Formula, Symmetry, Case, lab value, Functional, Remark, Result
Pd3Au2Mg, Cmmm, -, -, GGA-PBEsol, -, energy of formation -0.4 eV/atom
orthorhombic strontium iodide, #61, "point defect Cl_I (3-fold site), on 1 of 16 sublattice sites", -, AM05, -, substitution energy -0.8 eV
stannite HgCu2SiTe4, #121, "point defect Ru_Si, on 1 of 5 sublattice sites", -, GGA-PBEsol, -, theoretical widest gap near the Fermi level 0.314 eV; theoretical gap between filled and empty levels 0.314 eV
monoclinic PdGeS3, #12, "point defect Bi_Ge, on 1 of 6 sublattice sites", -, r²SCAN, -, theoretical widest gap near the Fermi level 0.471 eV; theoretical gap between filled and empty levels 0.261 eV
rhombohedral MoVTi2C4, #160, "point defect Mn_V, on 1 of 4 sublattice sites", -, r²SCAN, -, density of states within about 0.4 eV of the Fermi level 0.326 states/eV per atom; spin polarisation near the Fermi level 6.48 %; largest spin moment on one atom 2.567 μB
triclinic Mo3W5Ta, #2, "neutral point defect V_Mo (site 3 of 4), 36-atom host supercell", -, r²SCAN, -, mean outward shift of the defect site's first shell of neighbours -0.028 Å; largest shift of a host atom 0.094 Å
Ag5BiTe6, C2/m, "neutral Ag-on-Te antisite (site 2 of 2), 36-atom cell, from the pure elements", -, r²SCAN, -, defect formation energy 0.6 eV
tetragonal BiSn4Ga2As, #82, -, -, LDA, -, density of states within about 0.4 eV of the Fermi level 0.157 states/eV per atom
rhombohedral LuHCl, #166, "sheet, 1 monolayer", -, HSE06+D3(BJ), -, theoretical band gap 0.0 eV
pyrochlore Ir2In2O7, -, -, -, LDA, -, density of states within about 0.4 eV of the Fermi level 0.630 states/eV per atom
orthorhombic VCu3S2Te2, #35, "point defect Zn_Cu (site 2 of 2), on 1 of 12 sublattice sites", -, r²SCAN, -, net spin moment of the cell 1 μB; largest spin moment on one atom 0.677 μB
orthorhombic Cs2GeAs2, #72, "neutral point defect V_Cs, 30-atom supercell, elemental reference states", -, WC, doubtful: it includes the strain energy of another functional's geometry, defect formation energy 2.4 eV
cubic AlLiRb2H6, #225, "(110) face, 5.6 Å thin film", -, MACE-MPA-0 (machine-learned potential), -, surface energy 0.3 J/m2
tetragonal IrYAsO, #129, "point defect Rh_Ir, on 1 of 8 sublattice sites", -, r2SCAN+D3(BJ)-ATM+SOC, -, density of states within about 0.4 eV of the Fermi level 0.298 states/eV per atom
hexagonal Fe6CSi2, #189, "point defect As_Si, on 1 of 6 sublattice sites", -, r2SCAN+rVV10, -, density of states within about 0.4 eV of the Fermi level 0.488 states/eV per atom; spin polarisation near the Fermi level -56.85 %; net spin moment of the cell 37.82 μB; largest spin moment on one atom 2.420 μB
Ta6Mo, -, "(10-11) film, about 8 Å thick ({653} on the underlying cubic axes), with Nb for the outermost Ta", -, HSE, -, theoretical band gap 0.0 eV
orthorhombic Al3Ag3Ti2, #47, -, -, vdW-DF-C09, -, density of states within about 0.4 eV of the Fermi level 0.702 states/eV per atom
hR24-tungsten triboride, -, "point defect P_B, on 1 of 24 sublattice sites", -, r²SCAN, -, density of states within about 0.4 eV of the Fermi level 0.151 states/eV per atom
cubic GaCo2Ta, #225, -, a = 5.923 Å (diffraction), GGA-PBEsol, -, lattice constant a 5.879 Å; density 12.05 g/cm³; mean distance to the nearest neighbour 2.546 Å; shortest distance between two atoms 2.546 Å
cubic SnNi2U, -, "(110) face, 4.5 Å thin film", -, r²SCAN, -, work function 3.5 eV
orthorhombic GaCo6Fe5, #71, -, -, GGA-PBEsol, -, volume 11 Å³/atom
hexagonal SnPtMg2, #194, "(0001) face, 4.2 Å thin film", -, HSE, -, work function 2.5 eV
tetragonal FeTa2B2, #127, -, -, GGA-PBEsol, -, density of states within about 0.4 eV of the Fermi level 0.467 states/eV per atom; spin polarisation near the Fermi level 39.56 %; largest spin moment on one atom 1.543 μB
tetragonal AgLiNi4Zr4, #83, -, -, r²SCAN, -, energy of formation -0.3 eV/atom